Simulation summary

Within r²SCAN, the lanthanum titanium aluminum oxide LaTiAl₂O₆ (I-42m, #121) (at a pressure of 1.5 GPa) is found to have a largest spin moment on one atom of 0.744 μB. Within PBEsol, a two-dimensional crystal of ScFeO₂Cl₂ (remark: not the ground state) is found to have a largest spin moment on one atom of 3.841 μB. NiKN₃O₉ (P-6c2, #188) was studied in PBE+U, where its largest spin moment on one atom equals 1.790 μB. Ni (Fm-3m, #225) (magnetic moments reversed on every other (001) plane) was studied in PBE, where its largest spin moment on one atom equals 0.143 μB and its energy relative to the ferromagnetic start equals 57.99 meV per Ni atom. Experimentally, Ni (Fm-3m) has an ordered moment of 0.62 μB (for Ni, neutron scattering). spinel Cr₂CoO₄ (Fd-3m, #227) was studied in LDA, where its largest spin moment on one atom equals 2.318 μB. Within SCAN, the cesium vanadium molybdenum oxide CsVMo₂O₈ (P-3m1, #164) is found to have a largest spin moment on one atom of 1.681 μB. the lanthanum iron scandium oxide La₂FeScO₆ (R-3, #148) (+3% axial strain in the [0001] direction) was studied in LDA (VWN), where its largest spin moment on one atom equals 3.860 μB. the Ta-Co compound TaCo₂ (Fd-3m, #227) (at the lattice parameters of HfCo₂) was studied in LDA, where its largest spin moment on one atom equals 0.330 μB. the sodium manganese tantalum oxide Na₃Mn₂TaO₆ (Fddd, #70) was studied in PBE+U, where its largest spin moment on one atom equals 4.590 μB. the cadmium manganese selenide CdMnSe₂ (C2/m, #12) was studied in PBEsol, where its largest spin moment on one atom equals 4.136 μB. Within SCAN, the scandium bismuth iron oxide ScBi₂FeO₆ (R3, #146) (-1.5% axial strain in the [0001] direction) (remark: not the ground state) is found to have a largest spin moment on one atom of 4.099 μB. the cesium iron hafnium fluoride CsFeHfF₇ (Cmcm, #63) was studied in PBE+U, where its largest spin moment on one atom equals 3.800 μB. Within PBE+U, the iron cobalt chromium oxide FeCoCr₄O₈ (Imm2, #44) is found to have a largest spin moment on one atom of 3.710 μB. Within LDA, the cadmium nickel oxide CdNi₃O₄ (Pm-3m, #221) (remark: doubtful) is found to have a largest spin moment on one atom of 0.000 μB. Co₃Ti₃Ge₂Si (P-62m, #189) (under biaxial strain of -0.5% in the (0001) plane) was studied in PBEsol, where its largest spin moment on one atom equals 0.000 μB, its energy relative to the unstrained cell equals 0.623 meV/atom and its mean in-plane stress, positive in tension equals -1.351 GPa. the europium platinum sulfide EuPt₂S₃ (P4₁2₁2, #92) was studied in PBE+U, where its largest spin moment on one atom equals 6.740 μB.